Simulation summary

According to PBEsol+DMFT, CrRh3 (Pm-3m) ((001) biaxial strain, ε = +1%) has a largest paramagnetic-state d-shell local moment at long times of 1.687 Bohr magnetons, a highest instantaneous on-site magnetic moment of the d electrons of 2.654 Bohr magnetons and a mass enhancement factor of 2.470.
At the r2SCAN level, CuNbO3 (R-3) shows a mass per unit volume of 5.973 g/cm³, a ⟨dNN⟩ of 1.949 angstrom, a cell length a of 5.259 angstrom, a c of 14.24 angstrom and a mean distance d_avg of the 6 nearest atoms from the Cu site of 2.242 angstrom.
At the SCAN level, WRh2Al (P4/mmm) ((100) biaxial strain, ε = +2%) (remark: doubtful: the differences between the cells may be largely numerical noise or rounding) shows a total energy per atom referenced to zero strain of 18.42 meV/atom.
According to MACE-MPA-0 (machine-learned potential), TiAu2 (P6/mmm) has a formation energy from the elements of -0.28 eV per atom.
According to LDA, CsHfSb (P4/nmm) has a density of states N(E) averaged over approximately EF ± 0.2 eV of 1.081 states/eV per atom.
According to PET-MAD-S 1.6+D3(BJ) (machine-learned potential), C4Si (R3m) (-2.4% [0001] uniaxial strain) has a cell volume per atom of 7.3 Å³ per atom.
Experimentally, MgTe (P63mc) has a volume of 33.00 Å³/atom (diffraction). At the rev-vdW-DF2 level, MgTe (magnesium telluride) (P-3m1) shows a cell volume per atom of 33.3 Å³ per atom.
At the r2SCAN level, MnAu6Li (C2/m) shows a density of states N(E) averaged over approximately EF ± 0.2 eV of 0.295 states/eV per atom, a spin polarisation near the Fermi level of -15.22 % and a highest spin moment of any atom of 4.234 Bohr magnetons.
At the PBEsol level, Y3NiCd2 (P-3m1) shows a density of states N(E) averaged over approximately EF ± 0.2 eV of 0.656 states/eV per atom.
At the rMS-RPBEl level, Fe4PtAl5 (P4/mmm) shows a density of states N(E) averaged over approximately EF ± 0.2 eV of 0.772 states/eV per atom, a spin polarisation near the Fermi level of -58.55 % and a highest spin moment of any atom of 0.750 Bohr magnetons.
According to r2SCAN, Hf2TiRuO8 (C2/m) has a magnetic moment per atom of 0.17 μB per atom.
At the PBEsol level, TiAgCoCu (Pmmm) (same cell size and shape as TiRhCoCu) shows a magnetic moment per atom of 0.00 μB per atom.
Experimentally, C16H8F6O6S2 (P-1) at ambient pressure has a volume of 11.34 Å³/atom (100 K, diffraction). At the r²SCAN+D3(BJ) level, C16H8F6O6S2 (P-1) (P = 3 GPa) (remark: doubtful: the cell isn't fully relaxed) shows a cell volume per atom of 9.6 Å³ per atom.
According to PBEsol, Sr2Mn4Si3Ge (Amm2) has a cell length a of 5.642 angstrom, a lattice parameter b of 5.639 angstrom, a c of 10.84 angstrom, a mass per unit volume of 5.317 g/cm³, a ⟨dNN⟩ of 2.508 angstrom and a shortest Si–neighbor distance in the first coordination shell of 2.337 angstrom.
According to r²SCAN+D3(BJ), ordered Zr0.5Hf0.5Se2 (P2/m) has a cell volume per atom of 25.3 Å³ per atom.
At the r2SCAN level, Au4Ag3 (Immm) shows a density of states N(E) averaged over approximately EF ± 0.2 eV of 0.229 states/eV per atom.
At the mBEEF level, Ti5Ru3 (Im-3m) shows a cell volume per atom of 14.8 Å³ per atom.
At the HSE06 level, Ca2PtAu (Amm2) shows a density of states N(E) averaged over approximately EF ± 0.2 eV of 0.323 states/eV per atom and an average electron speed at the Fermi level of 6.905 10⁵ m/s.
At the r2SCAN level, Na3PTe4 (Pmn21) shows a conduction-band effective mass of 0.88 mₑ.
According to LDA, LaCrCl2F4 (I4/mmm) ((001) biaxial strain, ε = +2%) has a highest spin moment of any atom of 2.647 Bohr magnetons, a magnetocrystalline anisotropy K per atom (K > 0 for an easy axis) of 0.005 meV/atom, a MAE per unit volume (positive for easy-axis anisotropy) of 0.035 MJ/m³, an orbital contribution to the magnetic moment of the most magnetic element of -0.056 Bohr magnetons, a total energy per atom referenced to zero strain of 9.985 meV/atom and a mean in-plane stress σ∥ (positive = tensile) of 3.886 GPa.
At the evGW@r²SCAN level, Bi3S3O2 (I4/mmm) shows a computed E_gap of 0.79 eV.
When CO2 (I, Pa-3) at ambient pressure is measured, the bulk modulus is 6.1 GPa. According to rVV10, CO2 (carbon dioxide) (Cmce) (P = 0.5 GPa) has a bulk modulus B of 14 GPa.
At the r2SCAN level, Ti3Ir (Immm) shows a bulk modulus B of 169 GPa.
At the r2SCAN level, Mn6FeGaN2 (Fm-3m) shows a computed E_gap of 0.00 eV.